Computed values

crystal  space group  system  method  remark  result  experiment
wurtzite ZnTe  P6<sub>3</sub>mc, No. 186  +3% isotropic strain within the (11-20) plane  PBEsol+D3(BJ)  -  strain-induced change in total energy 13.89 meV atom⁻¹; mean in-plane stress σ<sub>∥</sub> (positive = tensile) 2.682 GPa  -
Ag<sub>2</sub>HgGeSe<sub>2</sub>Te<sub>2</sub>  Fmm2, No. 42  +3% strain applied along the [100] axis  PET-MAD-S 1.6 (machine-learned potential)  without LO-TO splitting  ω<sub>max</sub>(Γ) 234 cm^-1  -
Cu<sub>3</sub>VS<sub>2</sub>Te<sub>2</sub>  Cmm2, No. 35  -  r2SCAN  -  cell parameter a 7.799 Å; unit-cell edge length b 8.202 Å; lattice constant c 5.619 Å; D<sub>calc</sub> 5.182 g/cm^3; average nearest-neighbor distance ⟨d<sub>NN</sub>⟩ 2.323 Å  -
ordered InP<sub>0.75</sub>Sb<sub>0.25</sub>  R3m, No. 160  -  BLYP  doubtful: it includes the strain energy of another functional's geometry  formation enthalpy -0.20 eV atom⁻¹  -
MgZn2S3  P3m1  -  r2SCAN-L  -  calculated E<sub>gap</sub> 2.63 eV  -
Al<sub>3</sub>AsSb<sub>2</sub>  Imm2, No. 44  -  PBEsol  doubtful  static dielectric constant ε<sub>0</sub> 13.0  -
CaClI  C2/m, No. 12  -  r2SCAN+D3(BJ)  -  cell volume per atom 34.4 Å³/atom  -
MgMoO<sub>4</sub>  P2<sub>1</sub>/c, No. 14  -  PBEsol  without LO-TO splitting  ω<sub>max</sub>(Γ) 1002 cm^-1  -
Co2B  I4/mcm  -  r2SCAN  -  near-Fermi-level density of states (DOS, window half-width ≈ 0.4 eV) 0.647 states/eV per atom; degree of spin polarisation around E<sub>F</sub> -60.09 %; maximum site-projected spin moment 1.437 μB  ordered moment = 0.8 μB (tetragonal CuAl2-type, for Co)
TiSb<sub>2</sub>Rh<sub>9</sub>  P-3m1, No. 164  -  r2SCAN  without LO-TO splitting  ω<sub>max</sub>(Γ) 243 cm^-1  -
ordered LaZn<sub>0.5</sub>Cd<sub>0.5</sub>  Pmm2, No. 25  -  PBEsol  -  formation enthalpy -0.28 eV atom⁻¹  -
dolomite CaMgC<sub>2</sub>O<sub>6</sub>  -  -  r2SCAN  -  cell parameter a 4.817 Å; lattice constant c 15.90 Å; D<sub>calc</sub> 2.875 g/cm^3; average nearest-neighbor distance ⟨d<sub>NN</sub>⟩ 1.478 Å; shortest O–X distance (X in the first shell) 1.290 Å; largest O–ligand distance in the first coordination shell 1.290 Å  a = 4.808, c = 16.01 Å (dolomite, hexagonal axes), density = 2.85 g/cm³ (dolomite)
cubic BP  -  -2.4% isotropic strain within the (111) plane  r2SCAN+D3(BJ)  -  cell volume per atom 11.0 Å³/atom  unstrained BP (F-43m): volume = 11.77 Å³/atom (diffraction)
K<sub>2</sub>MgGeTe<sub>4</sub>  I-42m, No. 121  -  vdW-DF2  -  softest optical mode frequency at q = 0 (negative if unstable) 52.55 cm^-1  -
CaMg<sub>3</sub>Si<sub>2</sub>  Pn-3m, No. 224  -  r2SCAN  -  lattice thermal conductivity at 300 K, averaged over x, y and z 2.900 W m⁻¹ K⁻¹; mean phonon thermal conductivity κ<sub>ph</sub> at 300 K, excluding phonon-isotope scattering 2.936 W m⁻¹ K⁻¹  -
Ge4Si3C  Pm  -  SCAN  -  near-Fermi-level density of states (DOS, window half-width ≈ 0.2 eV) 0.104 states/eV per atom  -
CoPt<sub>2</sub>Si<sub>6</sub>  P-3m1, No. 164  -  r2SCAN  -  cell volume per atom 14.7 Å³/atom  -
SrRu<sub>2</sub>Si<sub>2</sub>  I4/mmm, No. 139  -  HSE06  without LO-TO splitting  ω<sub>max</sub>(Γ) 408 cm^-1  -
SrPtZnAl<sub>2</sub>  I4mm, No. 107  -  r2SCAN  -  near-Fermi-level density of states (DOS, window half-width ≈ 0.2 eV) 0.497 states/eV per atom  -
LuBiO<sub>4</sub>  C2/c, No. 15  -  PBEsol  -  incompressibility 144 GPa  -
Na<sub>2</sub>In<sub>3</sub>Br<sub>4</sub>Cl  C2/m, No. 12  -  PBEsol  doubtful  effective mass of electrons 0.43 mₑ  -
MgCu2GeSeTe3  Cm  -  PBEsol  doubtful: the gap is so narrow that the bands may be crossed or inverted  calculated E<sub>gap</sub> 0.12 eV  -
MnBeGeSiAs<sub>4</sub>  I-4, No. 82  -  SevenNet-0 (machine-learned potential)  without LO-TO splitting  ω<sub>max</sub>(Γ) 420 cm^-1  -
Mg<sub>2</sub>In<sub>2</sub>O<sub>5</sub>  R3m, No. 160  -  r2SCAN  -  cell volume per atom 12.9 Å³/atom  -